PtPdIn [C2/m]; HSE; V/N 16.6 Å3/atom
BeHgS2 [Pmc2_1, #26]; mBJ; computed E_g^dir 2.074 eV
SrCaPBr [R3m, #160]; GGA-PBEsol (remark: without LO-TO splitting); maximum zone-center phonon frequency (no LO-TO splitting) 252 cm^-1
VTaSi [P4/nmm]; PBEsol+SOC; density of states within about 0.2 eV of the Fermi energy 0.782 states/eV per atom
AgZnAsS4 [I-4]; GGA-PBEsol; E_f -0.26 eV/atom
AgGa2BiSe2 [I-4m2, #119]; r²SCAN; computed bandgap energy 0.00 eV
Mg3Pt2Cu [Cmmm, #65]; GGA-PBEsol; V/N 15.3 Å3/atom
Rb3Ag2I5 [Immm, #71]; GGA-PBEsol; V/N 37.8 Å3/atom
Hg8S6TeSe [Pm]; r2SCAN+D4; mixing enthalpy with respect to Pmn21 Hg4S3Se and Pmn21 Hg4S3Te 1.632 meV atom⁻¹
Ga3Al2N4P [Cm, #8], +2% biaxial strain in the (010) plane, other dimensions held; HISS; computed bandgap energy 1.59 eV
SiGe4C [P3m1, #156], +2.25% uniaxial strain along [1-100], other dimensions held; HSE; ΔE vs. the undeformed cell 4.799 meV atom⁻¹; tension-positive uniaxial stress 3.569 GPa
CsAlSi [P63/mmc]; GGA-PBEsol; bulk elastic modulus 32 GPa
CsPd2H [Fd-3m, #227]; r²SCAN; a-axis lattice constant 8.452 angstrom; crystal density 7.629 g/cm³; avg. NN distance r_NN 2.248 angstrom
Hf2Ti3NbN6 [P-6m2]; GGA-PBEsol; V/N 10.2 Å3/atom
MgPb3S4 [C2/m]; LC-ωPBE; lowest optical-branch frequency at the BZ center (negative for an imaginary mode) 47.01 cm^-1
Cd2ZnSe2Te [P3m1]; GGA-PBEsol; V/N 28.1 Å3/atom
Cs2Pd2PtSe4 [Fmmm, #69], +1.5% biaxial strain in the (010) plane, other dimensions held; PBE0; computed E_g^dir 2.827 eV
Mg2Hg4STe5 [P3m1, #156]; r²SCAN; computed bandgap energy 0.00 eV
Pb3HgTe4 [P4/mmm]; DFT-LDA (remark: doubtful: it includes the strain energy of another functional's geometry); E_f -0.23 eV/atom
LaYV2O8 [I-4m2, #119], at 6 GPa; r²SCAN; V/N 13.6 Å3/atom
Mn3Ge [I4/mmm, #139], +1% biaxial strain in the (100) plane, other dimensions held; DFT-LDA (remark: not the ground state); density of states within about 0.2 eV of the Fermi energy 1.059 states/eV per atom; mean Fermi velocity ⟨v_F⟩ 2.157 10⁵ m/s; spin polarisation in the vicinity of the Fermi level 6.15 %; largest single-site spin moment (m_max) 1.541 μ_B; vs experiment: unstrained Mn3Ge (D0_22, I4/mmm): ordered moment = 1.9 μB (for Mn, 298 K, composition Mn3.4Ge, site II)
AuSn2 [Pnnm, #58]; MACE-MPA-0 (machine-learned potential) (remark: doubtful: it relaxed to a cell whose proportions differ from the given one's by over 8%); lowest optical-branch frequency at the BZ center (negative for an imaginary mode) 36.06 cm^-1
Ti2Rh [I4/mmm], -3.6% biaxial strain in the (001) plane, other dimensions held; PET-OMAD-S (machine-learned potential); lowest optical-branch frequency at the BZ center (negative for an imaginary mode) 210.6 cm^-1
Ba3SrNb2O9 [P-3m1, #164], +2.4% biaxial strain in the (0001) plane, other dimensions held; GGA-PBEsol; ΔE vs. the undeformed cell 13.79 meV atom⁻¹; mean biaxial stress (tension positive) 5.609 GPa
Cu2In4SbPTe4 [C222, #21]; PET-MAD-S 1.6 (machine-learned potential); Voigt–Reuss–Hill shear modulus 20.90 GPa; polycrystalline Young's modulus (Hill) 54.89 GPa; polycrystalline Poisson's ratio ν (Hill average) 0.313; longitudinal acoustic velocity (polycrystalline average) 3.661 km/s; v_t (polycrystal) 1.909 km/s; Debye temperature from elastic constants 204.3 K
InAlPSb [Pmm2, #25], at 0.5 GPa; HSE; computed bandgap energy 0.90 eV
MgCdSTe [P3m1, #156], +1% uniaxial strain along [0001]; HSEsol; lowest optical-branch frequency at the BZ center (negative for an imaginary mode) 40.81 cm^-1
L12 NbRh3, -3% biaxial strain in the (111) plane; r2SCAN+SOC; V/N 13.8 Å3/atom; vs experiment: unstrained NbRh3 (Pm-3m): volume = 14.43 Å³/atom (diffraction)
AgCd2AlSe4 [I-42m, #121]; OFR2; V/N 26.1 Å3/atom
InZn [Fd-3m]; GGA-PBEsol; E_f 0.20 eV/atom
WMoSiGe3 [Cm, #8], +1% uniaxial strain along [100]; optB88-vdW; density of states within about 0.2 eV of the Fermi energy 0.214 states/eV per atom
Hf3Ge3N8 [R-3m], -1.5% biaxial strain in the (11-20) plane; SevenNet-0 (machine-learned potential); V/N 11.7 Å3/atom